DFT results

[HSE06] Ta5W2 [R-3m]: calculated energy gap = 0.00 eV
[PBEsol] CoHgF2 [R-3m], spins parallel: maximum local spin moment = 2.501 μ_B
[mBEEF] Mg2PN3 [Cmc21], +2.4% biaxial strain in the (100) plane: conduction-band effective mass = 0.39 m_0
[r2SCAN+SOC] HfZr6In [Amm2] (remark: doubtful: it includes the strain energy of another functional's geometry): ΔHf = -0.12 eV atom⁻¹
[r2SCAN] Na2BaNb2O7 [I4/mmm]: mean atomic volume = 13.4 Å³ per atom
[PBEsol] ZrTiIr [Imma]: calculated energy gap = 0.00 eV
[PET-OMat-S (machine-learned potential)] Ba2IrO4 [I4/mmm], +2% biaxial strain in the (001) plane: energy relative to the unstrained structure = 7.862 meV per atom, mean in-plane normal stress in the tension-positive convention = 3.697 GPa
[MACE-MPA-0 (machine-learned potential)] TiAu2 [P6/mmm]: wavenumber of the lowest-lying optical phonon at the Brillouin zone centre (negative if imaginary) = 18.33 cm^-1
[r2SCAN] WAlO4 [Cmmm], -0.75% uniaxial deformation along [010]: maximum first-shell Al–neighbour separation r_max = 1.899 Å, strain averaged over the two transverse directions = 0.164 %
[r2SCAN] Ti4W5 [P-3m1]: ΔHf = 0.04 eV atom⁻¹
[TASK] Fe5Al [C2/m], spins ferromagnetic: DOS within ~0.2 eV of EF = 0.661 states/eV per atom, spin polarization ratio near the Fermi energy = -53.38 %, maximum local spin moment = 2.695 μ_B
[r2SCAN] NiMo [Pm-3m]: mean atomic volume = 13.1 Å³ per atom
[PBEsol+DMFT] NiMnSb2O8 [Cmmm]: max. long-lived d moment (PM state) = 2.983 μ_B, largest equal-time local magnetic moment of any d shell = 3.148 μ_B
[HSE06] Pb3Hg3S4Te2 [P3m1] (remark: doubtful: it includes the strain energy of another functional's geometry): ΔHf = -0.26 eV atom⁻¹
[PBEsol] Na2InGaTe4 [I-42m]: ΔHf = -0.48 eV atom⁻¹
[LDA] 2H delafossite silver aluminium oxide, +2.4% (11-20) biaxial strain: mean atomic volume = 11.1 Å³ per atom; vs experiment: unstrained AgAlO2 (P63/mmc): volume 11.09 Å³/atom (diffraction)
[PBEsol+DMFT] Pr2Fe2O3Se2 [I4/mmm]: max. long-lived d moment (PM state) = 3.744 μ_B, largest equal-time local magnetic moment of any d shell = 3.783 μ_B
[PBEsol] PuAu5 [P6/mmm]: C13 = 99.98 GPa, C33 = 211.5 GPa, C44 = 24.99 GPa, maximum local spin moment = 5.237 μ_B, Poisson's ratio νH in the Hill approximation = 0.372, isotropic aggregate VP = 3.274 km/s
[OFR2] Co2PtNi [P4/mmm], -0.8% (001) biaxial strain: total magnetic moment per atom = 1.16 μB/atom
[PBEsol] K2AgBr7 [I4/mmm] (remark: doubtful): harmonic mean of the directional hole effective masses = 0.211 m_0
[PBEsol+SOC] NbFeAs [P-62m] (remark: not the ground state): total magnetic moment per atom = 0.16 μB/atom
[LDA] tetragonal CHN [I4mm], at 2 GPa: wavenumber of the lowest-lying optical phonon at the Brillouin zone centre (negative if imaginary) = 306.8 cm^-1
[PBEsol] Mn2Cr3GaS8 [R-3m] (remark: not the ground state): DOS within ~0.4 eV of EF = 0.236 states/eV per atom, spin polarization ratio near the Fermi energy = 59.74 %, Hill shear modulus = 32.95 GPa, Young's modulus (Voigt–Reuss–Hill average) = 88.28 GPa, C11 = 136.7 GPa, C12 = 67.71 GPa
[r2SCAN+D3(BJ)] NbMo2S3Te2Se [Cm]: DOS within ~0.2 eV of EF = 0.313 states/eV per atom